1. MgZnO2 (P3m1), P3m1 order with 17% unlike pairs: PBEsol+D3 heat of formation -2.2 eV/atom
2. cubic CoCu3 (Pm-3m): DFT-PBEsol magnetic moment 0.3 μB/atom
3. hexagonal ScIn2GaO6 (P-6m2): MACE-MPA-0 (machine-learned potential) bulk modulus B 152 GPa
4. hexagonal Fe3Sn (P63/mmc), spins alternating (0001) planes: PW91 (remark: doubtful: it includes the strain energy of another functional's geometry) relative energy vs. the run started from ferromagnetic order 170.8 meV per Fe atom
5. tetragonal CaIn2Se4 (I-4): DFT-PBE average volume per atom 30 A^3/atom
6. 2H delafossite CuAlO2: PET-OMat-S (machine-learned potential) minimum optical phonon frequency ω_min at the Γ point (imaginary modes negative) 67.30 cm-1
7. rhombohedral YFe3 (R-3m): DFT-PBE average DOS within approximately ±0.4 eV of the Fermi level 1.012 states/eV per atom, DOS spin polarization near E_F -18.13 %, largest local magnetic moment (spin contribution) 2.221 μ_B [expt.: ordered moment 1.77 μB (polycrystal, for Fe, 2 K, mean over Fe sites)]
8. SnGe (C2/m), +2.25% biaxial strain in the (001) plane, other dimensions held: GFN1-xTB (tight binding) (remark: without LO-TO splitting) highest-frequency Γ mode without LO–TO splitting 206 cm-1
9. tetragonal LaB2C2 (P4/mbm): DFT-PBEsol cell parameter a 5.381 Å, unit-cell parameter c 3.912 Å, density 5.410 g/cm3, average nearest-neighbour interatomic distance 1.787 Å, shortest center-to-vertex distance in the La coordination polyhedron 2.811 Å, largest La–ligand distance in the first coordination shell 2.860 Å [expt.: a = 5.402, c = 3.959 Å (diffraction)]
10. alpha-Fe: DFT (LDA) magnetic moment 2.0 μB/atom [expt.: saturation moment per atom 2.22 μB (magnetization)]
11. Pt2LaZn (P4/mmm): PW91 (remark: without LO-TO splitting) highest-frequency Γ mode without LO–TO splitting 178 cm-1
12. monoclinic Cd2Hg2S3Se (Cm): DFT-PBEsol heat of formation -0.4 eV/atom
13. monoclinic HfWO5 (C2), +3.6% biaxial strain in the (100) plane: DFT-r2SCAN largest W–ligand distance in the first coordination shell 2.107 Å, strain along the (100) plane normal -1.663 %
14. tetragonal AlNbO4 (P-4m2): DFT-PBE (remark: doubtful: it includes the strain energy of another functional's geometry) heat of formation -2.6 eV/atom
15. trigonal TiCrAlC (P-3m1), -2% biaxial strain in the (0001) plane: DFT-PBEsol average DOS within approximately ±0.2 eV of the Fermi level 0.495 states/eV per atom
16. tetragonal BaTiO3 (P4mm), at 5 GPa: DFT-PBE minimum optical phonon frequency ω_min at the Γ point (imaginary modes negative) -121.4 cm-1
17. rock-salt GeS: DFT-r2SCAN density 4.446 g/cm3, average nearest-neighbour interatomic distance 2.694 Å, cell parameter a 5.388 Å, mean distance between the sulfur site and the 6 closest atoms 2.694 Å [expt.: GeS (amorphous): density 3.31 g/cm³ (freshly precipitated powder)]
18. trigonal ZrTe2 (P-3m1), +2.25% biaxial strain in the (0001) plane, other dimensions held: optB88-vdW (remark: without LO-TO splitting) highest-frequency Γ mode without LO–TO splitting 198 cm-1
19. Cu3Au-type PdAu3: DFT-PBEsol average volume per atom 16 A^3/atom
20. IrCoAl2 (Fm-3m): DFT (LDA) heat of formation -0.8 eV/atom
21. monoclinic Cd3HgS3Se (Pm): PET-OMat-S+D3(BJ) (machine-learned potential) average volume per atom 26 A^3/atom
22. rhombohedral GaP (R-3m): HSE06+D3(BJ) calculated min. direct gap 1.915 eV [expt.: GaP (zincblende, F-43m): smallest direct gap 2.78 eV (300 K)]
23. monoclinic Pt3S2Se4 (C2/m), -2.4% biaxial strain in the (001) plane, other dimensions held: r2SCAN+rVV10 calculated VBM–CBM gap 0.0 eV
24. hexagonal diamond Sn (P63/mmc), started as P63/mmc: WC average volume per atom 35 A^3/atom [expt.: Sn (I41/amd): volume 27.05 Å³/atom (diffraction)]